* Al4SnSb2Te in #121: HSE06+D3 theoretical direct band gap 1.69 eV, theoretical E_gap with SO coupling 1.37 eV, ρ_calc 4.35 g/cm^3, energy above the convex hull of competing phases 57 meV/atom
* Zr4AlC3 in #194, dilute Ba impurity: r2SCAN dissolution energy of barium 1.73 eV, solution enthalpy ΔH_sol of Ba at the solid solubility limit 1.73 eV, Ba-induced volume change per dopant atom 9.5 Å3
* Co2MnIn in Fm-3m: r2SCAN energy cost of the most favourable interchange of two atoms of different species 0.57 eV
* Sn4GeTe4Se in #160: r2SCAN ρ_calc 6.11 g/cm^3, energy above the convex hull of competing phases 31 meV/atom, cohesive energy of the solid 3.09 eV atom⁻¹
* ZrIrZn in #62: r2SCAN modulus of rigidity 27 GPa, tensile modulus 77 GPa
* luzonite-type In0.25Ga0.75P in #215: r2SCAN+rVV10 formation energy -0.44 eV atom⁻¹
* Zr2TcTl in #225: r2SCAN modulus of rigidity 29 GPa, tensile modulus 82 GPa
* Sc5SbSe5 in C2/m: r2SCAN ρ_calc 4.87 g/cm^3, energy above the convex hull of competing phases 38 meV/atom, cohesive energy of the solid 4.97 eV atom⁻¹, electronic density of states at the Fermi level N(EF) 0.37 per eV per atom
* PtC4O2N2H10Cl2 in P-1: r2SCAN+rVV10 modulus of rigidity 7 GPa, tensile modulus 19 GPa
* WAlSi in #153: r2SCAN average energy of a set of vacancies 2.49 eV
* Na3NbO4 in C2/m, (241) surface: r2SCAN+rVV10 surface energy 1.00 J/m2
* Mo2AlGe3 in P1: r2SCAN bulk modulus 178 GPa
* Zr2Mn3Ni (12-32) in #166: r2SCAN work function Φ 3.75 eV
* MgV3O7 in #62: r2SCAN+U (remark: the magnetic order is undecided) net magnetic moment μ 0.00 μB per atom
* Ti7AgAl24 in P4/mmm: r2SCAN formation energy -0.36 eV atom⁻¹
* B33 ZrNi: r2SCAN volume 16.5 A^3/atom [measured: volume 16.65 Å³/atom (diffraction)]
* CaTi2O5 in #59: r2SCAN formation energy -3.38 eV atom⁻¹
* Mg14HgCdO16 in P4/mmm: the study of doping limits (r2SCAN, against HSE06's band edges) n-type Fermi-level pinning position below the conduction band edge 2.39 eV, Fermi-level limit for hole doping, measured upward from the top of the valence band -0.15 eV
* Cd8Zn3RhTe12 in #1: r2SCAN+rVV10 ρ_calc 5.86 g/cm^3, energy above the convex hull of competing phases 82 meV/atom, cohesive energy of the solid 2.58 eV atom⁻¹
* CuPt-ordered In0.5Ga0.5P (11-20) in #160: r2SCAN VBM depth below vacuum 5.41 eV
* Ta63ReN64 in #139: r2SCAN ρ_calc 15.09 g/cm^3, energy above the convex hull of competing phases 380 meV/atom, cohesive energy of the solid 7.33 eV atom⁻¹, electronic density of states at the Fermi level N(EF) 0.30 per eV per atom
* AlSbI6 in C2/m: HSE06 theoretical electronic band gap 2.68 eV
* Tb3NS3 in #62: r2SCAN+rVV10, without spin-orbit coupling, averaged at 300 K, over all directions average hole effective mass 1.32 m_e
* TaFe2B2 (112) in #139: r2SCAN (remark: on (112), with the saddle 0.27 eV below the gas) dissociative adsorption barrier of gas-phase H2 (r2SCAN) 0 eV
* CsCl-type LaAg in Pm-3m, (110) surface: r2SCAN work function Φ 2.84 eV
* Pd7In5 in #12: r2SCAN ρ_calc 10.69 g/cm^3, energy above the convex hull of competing phases 32 meV/atom, cohesive energy of the solid 3.94 eV atom⁻¹, electronic density of states at the Fermi level N(EF) 0.38 per eV per atom
* BaTeS3 in #62: DD-RSH-CAM with spin-orbit coupling theoretical electronic band gap 3.10 eV
* CsDyZnTe3 in #63: r2SCAN volume 36.7 A^3/atom [measured: volume 35.46 Å³/atom (153 K, diffraction)]
* CaHgO2 in R-3m, neutral Hg vacancy: r2SCAN net magnetic moment of the vacancy supercell relative to the pristine supercell 0.00 μ_B
* ScZrOs2 (331) in #225: r2SCAN work function Φ 3.96 eV
* Ag4Ga3Rh(SO4)8 in C2/m: r2SCANh net magnetic moment μ 0.00 μB per atom
* chalcopyrite CuGaTe2 in I-42d, compare: mixture: LDA against the same mixture relaxed again LDA energy relative to the mixture of competing phases -29 meV/atom